First-principles data

Q: What does PBEsol give for Sc4InGaN2 [P-6m2]?
A: The B0 is 112 GPa.

Q: What does HSE06 give for Mg3Pt2Rh [P4/mmm]?
A: The theoretical VBM–CBM gap is 0.00 eV.

Task: estimate the CHGNet 0.3.0 (machine-learned potential) result for CuInTe2 [I-42d].
Answer: cell volume per atom 31.2 Å³/atom
Measurements on it find a volume of 29.33 Å³/atom (diffraction).

Q: What does PBEsol give for LaGe [Pnma] (at the lattice parameters of LaSi)?
A: The density of states within about 0.2 eV of the Fermi energy is 0.828 states/eV per atom.

Q: What does HSE06+D3 give for As2Se3 [P-3m1] (+1.6% biaxial strain in the (0001) plane)?
A: The min. optical phonon freq. at Γ (imag. as negative) is -50.06 cm^-1.

Q: What does SevenNet-l3i5 (machine-learned potential) give for Sc4Sb3Se [Pmm2] (remark: without LO-TO splitting)?
A: The highest-frequency Γ mode without LO–TO splitting is 264 cm^-1.

Task: estimate the r2SCAN+D4 result for AgMgCsTe2 [I-4m2].
Answer: cell volume per atom 33.3 Å³/atom

Task: estimate the HSE03 result for GaCuNiLa [R3m] (uniaxial [1-100] strain of -3%).
Answer: density of states within about 0.2 eV of the Fermi energy 0.593 states/eV per atom, mean magnitude of the group velocity on the Fermi surface 4.486 10⁵ m/s, energy relative to the unstrained structure 5.007 meV/atom and axial stress under uniaxial loading (tensile positive) -3.154 GPa

Task: estimate the PBEsol result for In3AlGaBAs6 [Cm].
Answer: B0 66 GPa

Task: estimate the PET-OMAD-S (machine-learned potential) result for Rh3Pt [Pmm2].
Answer: E_f 0.03 eV atom⁻¹

Q: What does r²SCAN give for V2CuO6 [P-1] (uniaxial [001] strain of +1%)?
A: The min. optical phonon freq. at Γ (imag. as negative) is 101.0 cm^-1.

Q: What does PBEsol+D3 give for SnGaSe3 [P-31m] (biaxial ε∥ = +0.75%, (0001) plane)?
A: The theoretical VBM–CBM gap is 0.00 eV.